PBE run on InAl2N3 (space group Cmc21, no. 36), on the lattice of YAl2N3 finished: calculated energy gap = 1.9 eV
GFN1-xTB (tight binding) run on Ge3Si5 (space group Cm), at 6 GPa finished: average volume per atom = 21 Å³ per atom
PBE run on antimony(III) sulfide, 2D form finished: electron affinity (EA) = 4.3 eV
revTPSS run on Au (space group Fm-3m) finished: elastic stiffness coefficient c44 = 45.27 GPa; vs experiment: C44 = 40 GPa (single crystal)
r2SCAN run on CsCu2Cl3 (space group Cmcm, no. 63), +1.6% biaxial strain in the (001) plane, other dimensions held finished: calculated energy gap = 2.3 eV; vs experiment: CsCu2Cl3 (Cmcm): optical gap = 4.33 eV (film, 90 K, optical absorption)
r2SCAN run on Mg2Zn2S3Se (space group P3m1, no. 156), +0.8% biaxial strain in the (10-10) plane finished: m_e* = 0.22 m₀
r2SCAN run on LiYCo2F8 (space group I422, no. 97) finished: magnetic moment per atom = 0.0 Bohr magnetons per atom
PBE run on HgGeS2, 2D form, on the lattice of HgGeSe2 finished: calculated energy gap = 0.5 eV
PBEsol run on ThBiTe (space group P4/nmm) finished: E_form = -0.9 eV atom⁻¹
PET-OMat-S (machine-learned potential) run on RhCo2Ag (space group P3m1, no. 156) finished: softest optical mode frequency at q = 0 (negative if unstable) = 59.88 cm^-1
LDA run on rock-salt magnesium selenide finished: calculated smallest direct gap = 2.393 eV; vs experiment: MgSe (zinc blende, F-43m): band gap = 4.05 eV (300 K)
PET-OMat-S (machine-learned potential) run on Fe5Ni (space group Cmmm, no. 65), +6.75% shear strain between [100] and [010] finished: strain energy = 6.809 meV/atom, σ_shear = 2.775 GPa
PBEsol run on HfZrSi2O8 (space group Cm, no. 8) finished: E_form = -3.0 eV atom⁻¹
LDA run on aluminium nitride finished: Voigt–Reuss–Hill shear modulus = 123.8 GPa, Young's modulus (Voigt–Reuss–Hill average) = 310.9 GPa, elastic stiffness coefficient c11 = 396.9 GPa, elastic stiffness coefficient c12 = 144.9 GPa, elastic stiffness coefficient c13 = 113.2 GPa; vs experiment: shear modulus = 131 GPa, Young's modulus = 320 GPa (295 K, ultrasonic pulse-echo overlap), C11 = 410.5 GPa (single crystal, ultrasonic pulse-echo), C12 = 149 GPa, C13 = 100 GPa
r2SCAN run on InGaAlP3 (space group P3m1, no. 156) finished: calculated energy gap = 1.6 eV
GW (G₀W₀@PBE) run on AlInN2 (space group P3m1) finished: calculated smallest direct gap = 1.863 eV; vs experiment: Al0.5In0.5N (alloy, wurtzite, P63mc): optical gap = 2.56 eV (film, sputtered on sapphire, degenerate n-type 10^20-10^21 cm-3, Burstein-Moss shifted)
PBEsol run on Cu2ScAlO4 (space group C2/m, no. 12), +1% uniaxial strain along [010], other dimensions held finished: m_e* = 0.65 m₀
PET-OMAD-S (machine-learned potential) run on wurtzite carborundum, started as wurtzite finished: energy relative to the R3m phase = 4.24 meV/atom
PBEsol run on TiPd2Zn (space group P4/mmm, no. 123) finished: E_form = -0.6 eV atom⁻¹
PET-MAD-S 1.6 (machine-learned potential) run on MgZn2O3 (space group Cmc21, no. 36) finished: average volume per atom = 12 Å³ per atom
r2SCAN run on InBSb2 (space group R3m) finished: theoretical density = 5.827 g/cc, mean nearest-neighbour (NN) spacing = 2.442 angstrom, cell length a = 4.148 angstrom, unit-cell parameter c = 21.18 angstrom, average distance from the Sb site to the atoms in its nearest-neighbour shell = 2.436 angstrom
B3LYP run on potassium bromoplatinite (space group P4/mmm, no. 123) finished: calculated smallest direct gap = 3.174 eV
LDA (VWN) run on In6WO12 (space group R-3) finished: calculated smallest direct gap = 2.073 eV
GFN1-xTB (tight binding) run on Si7Ge4Sn3 (space group Cm, no. 8), +1.2% biaxial strain in the (010) plane finished: strain energy = 2.922 meV/atom, direction-averaged in-plane stress σ_ip (positive for tension) = 1.587 GPa